Computed values

r²SCAN run on tetragonal Cu2FeSiSe4 [I-42m, #121] finished: ρ_calc = 5.20 g/cm³, decomposition energy ΔEd (compound minus competing phases) = 19 meV atom⁻¹, atomization energy per atom = 3.78 eV per atom
PBEsol ΔSCF, scaled to measurement run on tetragonal K5La4Si4O16F [I-4, #82] finished: estimated position of the lowest-energy 4f–5d absorption of trivalent cerium = 3.89 eV
r2SCANh run on Mg7CdZn24O32 [P1] finished: mean atomic volume = 11.8 Å^3/atom
r²SCAN run on NiGeSb [P21/c], (011) surface, no spin finished: surface energy per unit area = 0.84 J m-2
r2SCAN+rVV10 run on trigonal K2PtC2 [P-3m1, #164] finished: mean atomic volume = 23.2 Å^3/atom
r2SCAN+U run on MnSO4 [Cmcm] finished: formation energy from the elements = -1.85 eV per atom; vs experiment: formation enthalpy = -1065.2 kJ/mol (orthorhombic)
r2SCAN+rVV10 run on tetragonal MgSnSb2(102) surface [I-42d, #122] finished: surface energy per unit area = 0.62 J m-2
r²SCAN run on CuGaOS [P21/c] finished: electronic contribution to the dielectric constant from r2SCAN = 6.23
r²SCAN run on TbRh2Sn [I4/mmm] finished: formation energy from the elements = -0.83 eV per atom
r²SCAN run on Ti3Mn2Rh [P4/mmm] finished: magnetic moment = 0.11 μ_B/atom
r²SCAN run on orthorhombic Fe5CoGa2(120) surface [Pbam, #55] finished: surface energy per unit area = 2.23 J m-2
r²SCAN run on LaMgNi2Sn2 [P-3m1], (0001) surface (remark: on (0001), nearest to La and Sn) finished: NH3 dissociation barrier relative to the adsorbed molecule at the r2SCAN level = 0.57 eV, energy of dissociatively adsorbed NH3 with adjacent fragments, using the r²SCAN functional = -1.82 eV, transition-state (TS) energy for NH3 splitting at the r2SCAN level = -0.283 eV
r2SCAN+U run on triclinic Y7GaCr8Te8O48 [P-1, #2] finished: max. atomic moment = 2.42 μB, μ_0M_s = 0.00 T, energy by which FM order is favored over the best competing order = -5 meV per magnetic atom
r²SCAN run on Hf5BSb3 [P63/mcm], (10-10) surface finished: WF = 4.09 eV
r²SCAN run on monoclinic Nb2NiGe2(20-1) surface [C2/m, #12], no spin finished: WF = 4.49 eV
r²SCAN run on Pd3Se4 [Fd-3m] finished: mean atomic volume = 20.9 Å^3/atom
r²SCAN run on tetragonal La2Sc2Si2O [I4/mmm, #139] finished: G = 56 GPa, Young's modulus of elasticity = 137 GPa
r²SCAN run on orthorhombic Sr3Sn5(111) surface [Cmcm, #63] finished: surface energy per unit area = 0.50 J m-2
the study of adsorption in HSE06+D4 (starting from r2SCAN's structures) run on orthorhombic lead uranate(100) surface [Pbcm, #57] finished: CO adsorption energy (HSE06+D4) = -0.29 eV
r²SCAN run on orthorhombic KCu2S3(010) surface [Cmcm, #63] finished: WF = 3.02 eV
r2SCAN+rVV10 run on monoclinic La6Ir3Te [P2_1/m, #11] finished: mean atomic volume = 30.3 Å^3/atom
r2SCAN+rVV10 run on orthorhombic Rb2AgNbSe4 [Fddd, #70] finished: mean atomic volume = 31.6 Å^3/atom; vs experiment: volume = 32.20 Å³/atom (diffraction)
r²SCAN run on orthorhombic Ta2Fe7(110) surface [Fmmm, #69] finished: surface energy per unit area = 2.69 J m-2
HSE06 run on orthorhombic barium zinc fluoride [Cmc2_1, #36] finished: calculated minimum direct band gap = 7.16 eV, bandgap calculated with spin–orbit coupling (SOC) = 7.02 eV, ρ_calc = 5.07 g/cm³, decomposition energy ΔEd (compound minus competing phases) = 2 meV atom⁻¹
HSE06 run on rhombohedral Rb4MgBr6 [R-3c, #167] finished: calculated band gap Eg = 5.28 eV
r2SCAN+rVV10 run on TaB [Cmcm] finished: magnetic moment = 0.00 μ_B/atom
r²SCAN run on hexagonal Sc3Ir2In3 [P-62m, #189] finished: bulk modulus B0 = 110 GPa
r²SCAN run on tetragonal ordered Mg0.25Zn0.75S [I-42m, #121] finished: bulk modulus B0 = 73 GPa
r²SCAN run on monoclinic AlB15Se16 [Cm, #8] finished: electronic contribution to the dielectric constant from r2SCAN = 6.74
a fit to the RPA's screening (on r2SCAN's bands) run on monoclinic La2ScGaO6 [P2_1/c, #14] finished: range-separation parameter μ = 1.46 Å⁻¹
r²SCAN run on monoclinic OsAsSe [P2_1/c, #14] finished: magnetic moment = 0.00 μ_B/atom
HSE06 run on triclinic Ba2Zr3WF20 [P1, #1] finished: calculated band gap Eg = 3.39 eV